First-principles data

Task: estimate the PET-MAD-S 1.6 (machine-learned potential) result for anatase titanium(IV) oxide.
Answer: cell volume per atom 11.3 Å³/atom
When it is measured, the volume is 11.36 Å³/atom (diffraction).

Q: What does PBE give for spinel Sn3N4 in Fd-3m (+3.6% shear strain between [110] and [001])?
A: The energy difference ΔE with respect to the unstrained lattice is 6.872 meV per atom and the shear stress is 4.470 GPa.

Task: estimate the PBE result for MnGeSeTe in R3m (remark: not the ground state; doubtful).
Answer: density of states N(E) averaged over approximately EF ± 0.2 eV 0.064 states/eV per atom and degree of spin polarisation around EF 71.74 %

Task: estimate the bond-order (force field) result for CdZn3Te4 in P3m1 (+2.4% (0001) biaxial strain, out-of-plane dimension fixed).
Answer: energy difference ΔE with respect to the unstrained lattice 9.984 meV per atom and average in-plane normal stress (+ tensile, − compressive) 2.146 GPa

Q: What does revPBE+D3(BJ) give for InAlSe3 in Cm (remark: doubtful: it includes the strain energy of another functional's geometry)?
A: The E_form is -0.59 eV per atom.

Q: What does r²SCAN+rVV10 give for BaSn3O4 in Cm (cell parameters taken from PbSn3O4)?
A: The computed smallest valence-to-conduction band gap at the same k-point is 1.196 eV.

Task: estimate the PBE+D3(BJ) result for t-barium tin tetrafluoride (+1% [110] uniaxial strain).
Answer: average transverse strain -0.409 %

Q: What does PET-OMat-S (machine-learned potential) give for Sn2SeTe in P4/mmm (at 1.5 GPa)?
A: The arithmetic mean of the Voigt and Reuss shear moduli is 21.29 GPa, the VRH Young's modulus is 56.10 GPa, the elastic constant C11 is 80.41 GPa, the elastic constant C12 is 61.74 GPa, the elastic constant C13 is 12.33 GPa and the elastic constant C33 is 127.9 GPa.

Q: What does GLLB-SC give for GeSn2N4 in Pm?
A: The computed band gap is 1.66 eV.

Task: estimate the PBE result for antiperovskite MgCCo3 in Pm-3m (spins alternating (111) planes).
Answer: net magnetic moment μ 0.00 μB per atom

Task: estimate the r2SCAN result for YSc2InN4 in P4mm (-2.25% (001) biaxial strain, out-of-plane dimension fixed).
Answer: computed smallest valence-to-conduction band gap at the same k-point 0.744 eV

Q: What does PBE0 give for w-aluminium nitride (cell parameters taken from GaN)?
A: The computed band gap is 5.34 eV.
As measured, unstrained AlN (P63mc) has a band gap of 6.1 eV (direct).

Task: estimate the PBEsol result for barium indium tantalate in P4/mmm (-1.5% (110) biaxial strain, out-of-plane dimension fixed) (remark: doubtful).
Answer: directionally averaged hole effective mass (harmonic mean) 0.612 m_e

Q: What does PBE+U give for CuCoMnO4 in Cmcm?
A: The cell volume per atom is 10.8 Å³/atom.

Task: estimate the PET-OMat-S (machine-learned potential) result for VSiC2 in Pm (remark: without LO-TO splitting).
Answer: highest Γ-point phonon frequency 944 cm^-1

Task: estimate the PBE result for NaLi2F3 in I4/mmm (+2% [001] uniaxial strain).
Answer: average transverse strain -0.482 %

Task: estimate the PBE+D3 result for In4SbBi3 in Pmma (Pmma order with 50% unlike pairs) (remark: doubtful: it includes the strain energy of another functional's geometry).
Answer: ΔE relative to the Pmma ordered structure (25% unlike pairs) -2.351 meV per atom

Q: What does PBEsol give for HfCoNiSi2 in F222 (I-4m2 ordering)?
A: The density of states N(E) averaged over approximately EF ± 0.4 eV is 0.603 states/eV per atom, the degree of spin polarisation around EF is -0.63 % and the largest local magnetic moment (spin contribution) is 0.529 μ_B.

Q: What does LDA give for TiSi2O6 in C2 (uniaxial [010] strain of +1.6%, laterally clamped)?
A: The computed band gap is 4.25 eV.

Task: estimate the PBEsol result for FeCo4 in C2/m (+3% [100] uniaxial strain).
Answer: density of states N(E) averaged over approximately EF ± 0.2 eV 1.037 states/eV per atom, degree of spin polarisation around EF -68.24 %, largest local magnetic moment (spin contribution) 2.497 μ_B and uniaxial stress σ (positive in tension) 9.175 GPa

Q: What does MS2 give for MgZnSe2 in P4/mmm (remark: doubtful)?
A: The density of states N(E) averaged over approximately EF ± 0.2 eV is 0.104 states/eV per atom.

Task: estimate the r2SCAN result for HfZr2TiO8 in Pm ((001) in-plane biaxial strain of +2.4%).
Answer: computed smallest valence-to-conduction band gap at the same k-point 3.478 eV

Q: What does PET-MAD-S 1.6 (machine-learned potential) give for Ti2Si3C5 in R3m?
A: The cell volume per atom is 11.4 Å³/atom.

Task: estimate the PBEsol result for LuIn2Ga in P4/mmm (uniaxial [100] strain of +1.6%, laterally clamped).
Answer: mean distance to the closest neighbouring atom 3.114 Å, shortest In–X distance (X in the first shell) 3.114 Å and longest In bond length in the first coordination shell 3.156 Å